Within DFT-PBEsol, SiCN2 (Pmn21) (remark: without LO-TO splitting) is found to have an ω_max(Γ) of 1159 cm^-1.

CaRu2Zn2B (P4/mmm) was studied in TPSS, where its volume per atom equals 15.8 A^3/atom.

zirconium cobalt phosphide (ZrCo2P2) (P-3m1) (ε_[11-20] = +2%, uniaxial) was studied in LAK, where its density of states within about 0.2 eV of the Fermi energy equals 0.812 states/eV per atom.

Mn2InGe (P4/mmm) was studied in PBEsol+SOC, where its magnetic moment per atom equals 0.94 μB per atom.

Within DFT-HSE06, cesium mercury tin sulfide (Cs2Hg3Sn2S8) (P-1) (remark: without LO-TO splitting) is found to have an ω_max(Γ) of 365 cm^-1.

Within SevenNet-0 (machine-learned potential), barium strontium arsenide (BaSrAs2) (P-6m2) is found to have a formation enthalpy of -1.11 eV atom⁻¹.

Within SCAN+rVV10, Zn4S2SeTe (P4mm) (remark: doubtful: the cell isn't fully relaxed) is found to have a volume per atom of 19.5 A^3/atom.

Within PET-OMAD-S (machine-learned potential), BeMgSe2 (I-42d) is found to have a formation enthalpy of -0.98 eV atom⁻¹.

When MgTa2O6 (P42/mnm) is measured, the band gap is 4.28 eV (absorption edge in optical transmission). Within MS0, magnesium tantalum oxide (MgTa2O6) (C2/m) is found to have a calculated band gap Eg of 4.88 eV.

tin cobalt germanide (SnCoGe) (F-43m) was studied in DFT-r2SCAN, where its density of states within about 0.2 eV of the Fermi energy equals 0.514 states/eV per atom, its average electron speed at the Fermi level equals 5.830 10⁵ m/s, its direction-averaged Drude plasma frequency equals 5.209 eV and its ρ × λ (directional average) equals 11.15 10⁻¹⁶ Ω m².

intermetallic MgPt2In (Cmcm) was studied in DFT-PBEsol, where its electron-phonon resistivity at 300 K equals 5.8 μΩ cm.

Within rev-vdW-DF2, Y3PdAg2 (P4/mmm) (at 1 GPa) is found to have a density of states within about 0.2 eV of the Fermi energy of 0.727 states/eV per atom.

nickel indium germanide (Ni4InGe3) (Im-3m) (in the Ni4AlGe3 lattice) was studied in DFT-r2SCAN (remark: without LO-TO splitting), where its ω_max(Γ) equals 289 cm^-1.

H5NI2 (Imm2) was studied in r2SCAN+D3(BJ), where its formation enthalpy equals -0.45 eV atom⁻¹.

Within DFT-HSE06, intermetallic SrMgGa3 (I-4m2) (in the SrMgAl3 lattice) is found to have a lowest zone-center optical phonon frequency (negative if imaginary) of 85.78 cm^-1.

chromium aluminum gallium carbide (Cr6AlGa2C3) (C2/m) was studied in DFT-r2SCAN (remark: doubtful), where its volume per atom equals 11.6 A^3/atom.

K2TiTeO6 (Fm-3m) was studied in DFT-r2SCAN (remark: without LO-TO splitting), where its ω_max(Γ) equals 825 cm^-1.

Within DFT (LDA), sodium lithium potassium sulfide (NaLiK2S2) (C2) is found to have a harmonic mean of the directional hole effective masses of 0.873 m0.

Within DFT-PBEsol, lanthanum zinc silicide (LaZnSi) (P-6m2) ((0001)-plane biaxial strain: +1%) (remark: without LO-TO splitting) is found to have an ω_max(Γ) of 312 cm^-1.

NaPS2 (Cc) was studied in DFT-PBEsol, where its incompressibility equals 19 GPa.

Within DFT-PBEsol, strontium calcium sulfide (SrCaS4) (P2/c) is found to have an ε(0) of 11.1.

InPO4 (Cmmm) (+5.4% shear, axes [010] and [100]) was studied in DFT-HSE06 (remark: without LO-TO splitting), where its ω_max(Γ) equals 894 cm^-1.

Rb2NaInI4 (P2/m) was studied in PET-OMAD-S+D3(BJ) (machine-learned potential), where its formation enthalpy equals -1.41 eV atom⁻¹.

HfWS2Te2 (P-6m2) was studied in rev-vdW-DF2, where its calculated band gap Eg equals 0.00 eV.